Calculated properties

formula	symmetry	functional	remark	result	experiment
trigonal Bi2CaCl2	P-3m1, No. 164	HSE06	-	calculated band gap 0.00 eV	-
MnFeGe	P-3m1	r2SCAN	-	largest site-resolved magnetic moment 3.74 μB; magnetic polarization J 0.50 T; abs(P(EF)) 23 %; energy of the lowest non-ferromagnetic order relative to the ferromagnetic state -26 meV per magnetic atom	-
trigonal CoGaMn	P-3m1, No. 164	r2SCAN	-	cell volume per atom 12.7 Å3/atom	-
orthorhombic Ge6MgMn6	Cmmm, No. 65	r2SCAN	the magnetic order is undecided	largest site-resolved magnetic moment 3.21 μB; magnetic polarization J 0.00 T; abs(P(EF)) 0.0 %; energy of the lowest non-ferromagnetic order relative to the ferromagnetic state -1 meV per magnetic atom	Ge6MgMn6 (P6/mmm): ordered moment = 2.02 μB (for Mn, 1.4 K, neutron powder diffraction), saturation moment per atom = 0.9385 μB (polycrystal, in a saturating field, 5 K, magnetisation at 9 T)
orthorhombic F7MnRbZr	Cmcm, No. 63	r2SCAN	-	cell volume per atom 15.1 Å3/atom	F7MnRbZr (P21/m): volume = 15.07 Å³/atom (293 K, diffraction)
tetragonal K2O4TlV	I-42m, No. 121	r2SCAN with spin-orbit coupling	-	spin splitting at the top of the valence band with the r2SCAN meta-GGA 0.000 meV; Rashba parameter at the VBM (r2SCAN) 0.02 eV Å; CBM spin splitting (r2SCAN) 137 meV; valence-band-edge valley splitting calculated with r²SCAN 0.000 meV	-
trigonal O6SrTeTi	P312, No. 149	PBE	-	calculated density 4.61 g/cm3; decomposition energy (negative if stable) -33 meV per atom; cohesive energy of the solid 5.35 eV/atom	-
TmLuPdPt	F-43m	PBE	4f moments left out	magnetic moment per atom 0.00 μB/atom	-